PBE+SOC gives AlCd₂ in I4/mmm a density of states N(E) averaged over approximately E_F ± 0.2 eV of 0.307 states/eV per atom and an average v_F of 12.28 10⁵ m/s.
DFT-r2SCAN predicts that ScNiP in F4̄3m has an average volume per atom of 15 Å³ per atom.
PET-MAD-S 1.6 (machine-learned potential) gives Na₂AgBi₃S₆ in C2/m ((001) in-plane biaxial strain of +1%) an average volume per atom of 24 Å³ per atom.
DFT-PBE gives ordered W₀.₅Mo₀.₅N in P6₃/mmc (under uniaxial strain of +0.75% in the [0001] direction) a density of states N(E) averaged over approximately E_F ± 0.2 eV of 0.366 states/eV per atom.
DFT-HSE06 gives HfSnO4 in P-4m2 a calculated bandgap energy of 3.4 eV.
DFT-PBEsol gives IrAl5 in R-3c (+0.8% biaxial strain in the (0001) plane) a density of states N(E) averaged over approximately E_F ± 0.4 eV of 0.428 states/eV per atom, an E(ε) − E(0) of 1.371 meV/atom and a mean in-plane normal stress in the tension-positive convention of 1.821 GPa.
PW91 predicts that wurtzite CuCl ((0001) in-plane biaxial strain of -0.5%) has an E(ε) − E(0) of 0.123 meV/atom and a mean in-plane normal stress in the tension-positive convention of -0.283 GPa.
DFT-r2SCAN gives ZrWS2 in Pmm2 a density of states N(E) averaged over approximately E_F ± 0.2 eV of 0.511 states/eV per atom and an average v_F of 4.810 10⁵ m/s.
DFT-r2SCAN predicts that ScTaO₄ in P4̄m2 has a min. optical phonon freq. at Γ (imag. as negative) of -138.5 1/cm.
WC gives Cd2SSe in P-4m2 (-3% biaxial strain in the (001) plane) a calculated bandgap energy of 0.6 eV.
DFT-PBEsol gives ZrNbN₂ in P4/mmm ((001) in-plane biaxial strain of -0.5%) a strain component in the direction normal to (001) of 0.223 %.
DFT (LDA) gives TaZr3C4 in P-6m2 a min. optical phonon freq. at Γ (imag. as negative) of 137.0 1/cm.
PET-OMat-S (machine-learned potential) predicts that PbSnSbBi in R3m (at 0.5 GPa) has an average volume per atom of 36 Å³ per atom.
PET-OMAD-S (machine-learned potential) predicts that a 2D form of PbO (in the unit cell of SnO) has a highest Γ-point phonon frequency of the simulation cell of 479.6 1/cm.
DFT-PBE predicts that TaNb₂VC₂ in Cm (+3.6% [100] uniaxial strain, lateral dimensions fixed) has a density of states N(E) averaged over approximately E_F ± 0.2 eV of 0.384 states/eV per atom, an E(ε) − E(0) of 16.08 meV/atom and an axial stress under uniaxial loading (tensile positive) of 10.62 GPa.
SevenNet-0 (machine-learned potential) gives MoGe2 in Pnma (+3% biaxial strain in the (001) plane, other dimensions held) an E(ε) − E(0) of 30.43 meV/atom and a mean in-plane normal stress in the tension-positive convention of 9.035 GPa.
Measurements on InBO3 (R-3c) find a band gap of 5.4 eV (powder). DFT-PBEsol gives calcite-type InBO₃ a calculated bandgap energy of 2.5 eV.
DFT-PBE gives SmPr2Ni4Sn4 in Immm an average volume per atom of 21 Å³ per atom.
DFT-PBEsol predicts that YSc₂AlN₄ in I4̄m2 ((001) in-plane biaxial strain of -0.75%) has an average volume per atom of 11 Å³ per atom.
DFT-PBEsol predicts that Zr₂TiN₃ in P2₁/m has a density of states N(E) averaged over approximately E_F ± 0.4 eV of 0.360 states/eV per atom.
PET-OMat-S (machine-learned potential) predicts that NbRuMo₂ in Fm3̄m has a longitudinal acoustic velocity (polycrystalline average) of 5.739 km/s, a polycrystalline transverse sound velocity of 2.851 km/s and a Debye temperature from elastic constants of 378.7 K.
DFT-PBEsol predicts that LiInSn₂O₆ in Pmm2 has a ΔE_f of -1.6 eV per atom.
DFT-PBEsol predicts that a 2D form of ordered SnS₀.₅Se₀.₅ has an EA of 3.4 eV.
rVV10 gives WSeTe in Cm ((001) in-plane biaxial strain of +0.8%) a conduction-band effective mass of 0.60 m_0.